{"compound": "PdGa", "space_group": "Pm-3m", "method": "HSE", "cell volume per atom [A^3/atom]": 14.7, "experiment": "PdGa (P213): volume = 14.68 Å³/atom (295 K, diffraction)"}
{"compound": "La2NiCuAs2", "space_group": "P-6m2", "method": "GGA-PBEsol", "cell volume per atom [A^3/atom]": 20.4}
{"compound": "LaPd2SbP", "space_group": "P4/nmm", "method": "GGA-PBEsol", "cell volume per atom [A^3/atom]": 19.9}
{"compound": "NbPt3", "space_group": "I4/mmm", "method": "GGA-PBEsol", "cell volume per atom [A^3/atom]": 15.4, "experiment": "NbPt3 (P21/m): volume = 15.35 Å³/atom (diffraction)"}
{"compound": "YScTa2Ir4Sb4", "space_group": "P2_1", "system": "2 + 2 superlattice", "method": "GGA-PBEsol", "cell volume per atom [A^3/atom]": 20.5}
{"compound": "In2AsP", "space_group": "P4/mmm", "system": "1 + 1 superlattice", "method": "r²SCAN", "cell volume per atom [A^3/atom]": 21.9}
{"compound": "FeCoRuGe", "space_group": "F-43m", "system": "1 + 1 superlattice", "method": "PET-OMat-S (machine-learned potential)", "cell volume per atom [A^3/atom]": 12.8}
{"compound": "CsScO2", "space_group": "R-3m", "method": "PBEsol+U", "cell volume per atom [A^3/atom]": 15.7}
{"compound": "Y6HfTiO2", "space_group": "P4/mmm", "system": "1 + 1 superlattice", "method": "MACE-MPA-0 (machine-learned potential)", "cell volume per atom [A^3/atom]": 22.5}
{"compound": "Ta3W3Au2", "space_group": "R-3", "system": "2 + 2 superlattice", "method": "r²SCAN", "cell volume per atom [A^3/atom]": 16.9}
{"compound": "ZrCoGe", "space_group": "Pnma", "method": "r²SCAN+rVV10", "cell volume per atom [A^3/atom]": 15.2}
{"compound": "NiAs-type MgTe", "space_group": "P63/mmc", "method": "DFT-LDA", "cell volume per atom [A^3/atom]": 25.0, "experiment": "MgTe (P63mc): volume = 32.42 Å³/atom (diffraction)"}
{"compound": "LiIrNiGa", "space_group": "F-43m", "method": "r²SCAN", "cell volume per atom [A^3/atom]": 12.1}
{"compound": "Ba2OTe", "space_group": "P4/nmm", "method": "MACE-MPA-0+D3(BJ) (machine-learned potential)", "cell volume per atom [A^3/atom]": 32.0, "experiment": "volume = 31.49 Å³/atom (200 K, diffraction)"}
{"compound": "Sc2TaNbN4", "space_group": "P3m1", "system": "3 + 3 superlattice", "method": "GGA-PBEsol", "cell volume per atom [A^3/atom]": 10.7}
{"compound": "Pd6CuAuIn2", "space_group": "C2", "system": "1 + 1 superlattice", "method": "GGA-PBEsol", "cell volume per atom [A^3/atom]": 15.4}
{"compound": "HfZrCu2SnSiP2", "space_group": "P-4m2", "system": "2 + 2 superlattice", "method": "GGA-PBEsol", "cell volume per atom [A^3/atom]": 15.8}
{"compound": "Ta3Au", "space_group": "P4/mmm", "method": "GGA-PBEsol", "cell volume per atom [A^3/atom]": 17.4, "experiment": "Ta3Au (Pm-3n): volume = 17.78 Å³/atom (diffraction)"}
{"compound": "Ga2AlInO4", "space_group": "R-3m", "system": "1 + 1 superlattice", "method": "SevenNet-l3i5 (machine-learned potential)", "cell volume per atom [A^3/atom]": 13.0}
{"compound": "MgCdAt4", "space_group": "I-4", "system": "3 + 3 superlattice", "method": "r²SCAN", "cell volume per atom [A^3/atom]": 46.3}
{"compound": "Co2PtPdCu2", "space_group": "P-4m2", "method": "MACE-MPA-0 (machine-learned potential)", "cell volume per atom [A^3/atom]": 15.4}
{"compound": "PbSnTeSe", "space_group": "Pc", "system": "2 + 2 superlattice", "method": "r²SCAN", "cell volume per atom [A^3/atom]": 32.6}
{"compound": "Ba4Hg3Ga", "space_group": "Pmm2", "method": "r²SCAN+D3(BJ)-ATM", "cell volume per atom [A^3/atom]": 36.5}
{"compound": "Ga4P2AsSb", "space_group": "I-4", "method": "HSE", "cell volume per atom [A^3/atom]": 22.8}
{"compound": "TiO2", "space_group": "I4_1/amd", "method": "r²SCAN", "cell volume per atom [A^3/atom]": 24.3, "experiment": "TiO2 (P42/mnm): volume = 10.39 Å³/atom (diffraction)"}
{"compound": "Zr4SiGe", "space_group": "P4/nbm", "system": "1 + 1 superlattice", "method": "HSE", "cell volume per atom [A^3/atom]": 19.6}
{"compound": "Rb2Sn2AsBi", "space_group": "P3m1", "method": "vdW-DF", "cell volume per atom [A^3/atom]": 40.6}
{"compound": "NbNiPd", "space_group": "Pmmm", "system": "1 + 1 superlattice", "method": "WC", "cell volume per atom [A^3/atom]": 14.1}
{"compound": "ZrVCN", "space_group": "Pmma", "method": "r²SCAN", "cell volume per atom [A^3/atom]": 10.8}
{"compound": "Rb2AgAuC4", "space_group": "P-4m2", "system": "2 + 2 superlattice", "method": "PET-OMAD-S (machine-learned potential)", "cell volume per atom [A^3/atom]": 26.3}
{"compound": "LiNbFePb", "space_group": "F-43m", "method": "HSE", "cell volume per atom [A^3/atom]": 14.6}
{"compound": "AgCu", "space_group": "Cmmm", "method": "WC", "cell volume per atom [A^3/atom]": 14.2}